First-principles data

| Compound | Symmetry | System | Functional | Remark | Maximum zone-center phonon frequency (no LO-TO splitting) [cm-1] | measured |
|---|---|---|---|---|---|---|
| L12 LaPd3 | Pm-3m | - | MACE-MPA-0 (machine-learned potential) | without LO-TO splitting | 128 | - |
| CSiTiW | Pmm2 | - | PBEsol | without LO-TO splitting | 643 | - |
| NbRuSi | F-43m | - | PET-OMAD-S (machine-learned potential) | without LO-TO splitting | 256 | - |
| rhombohedral perovskite KNbO3 | - | at a pressure of 4 GPa | PBEsol | without LO-TO splitting | 567 | KNbO3 (R3m) at ambient pressure: highest zone-centre phonon 600 cm⁻¹ (A1(TO) frequency) |
| wurtzite BeO | - | - | PBE | without LO-TO splitting | 859 | highest zone-centre phonon 1097 cm⁻¹ (bromellite, Raman) |
| AlWCO | P3m1 | - | PET-OMAD-S (machine-learned potential) | without LO-TO splitting | 821 | - |
| galena (PbS) | Fm-3m | - | PBEsol | without LO-TO splitting | 70 | highest zone-centre phonon 65.04 cm⁻¹ (300 K, zone-centre TO phonon) |
| Ca2N | R-3m | - | PET-OMAD-S (machine-learned potential) | without LO-TO splitting | 405 | - |
| rock-salt SY | Fm-3m | at a pressure of 1.5 GPa | PET-OMAD-S (machine-learned potential) | without LO-TO splitting | 303 | - |
| elpasolite Cs2F6NaSc | - | - | PET-OMAD-S (machine-learned potential) | without LO-TO splitting | 477 | - |
| rock-salt NTi | - | -3.6% axial strain in the [110] direction | r²SCAN | without LO-TO splitting | 565 | - |
| CaNi2Si2 | I4/mmm | - | PBEsol | without LO-TO splitting | 362 | - |
| As2HgO6 | P-31m | - | PBEsol | without LO-TO splitting | 704 | - |
| LaN2 | Fm-3m | - | PET-MAD-S 1.6 (machine-learned potential) | without LO-TO splitting | 314 | - |
| AgIn | P-3m1 | - | PET-OMAD-S (machine-learned potential) | without LO-TO splitting | 159 | - |
| Ir3Ni | P4/mmm | - | PBEsol | without LO-TO splitting | 253 | - |
| B2 ZrRu | Pm-3m | -3% biaxial strain in the (001) plane | r²SCAN | without LO-TO splitting | 202 | - |
| HfN4Zr3 | P-6m2 | - | PET-MAD-S 1.6 (machine-learned potential) | without LO-TO splitting | 638 | - |
| griceite (FLi) | - | +2% axial strain in the [001] direction | PBEsol | without LO-TO splitting | 331 | unstrained FLi (Fm-3m): highest zone-centre phonon 305.2 cm⁻¹ |
| GaHSnSr | P3m1 | - | MACE-MPA-0 (machine-learned potential) | without LO-TO splitting | 1131 | - |
| AlN2Y | P3m1 | at a pressure of 3 GPa | PBEsol | without LO-TO splitting | 722 | - |
| TaW3 | Pm-3m | lattice fixed to that of TaCo3 | PBEsol | without LO-TO splitting | 348 | - |
| Al2N4ScY | R3m | - | PBEsol | without LO-TO splitting | 706 | - |
| C2HfSi | P3m1 | - | optB88-vdW | without LO-TO splitting | 764 | - |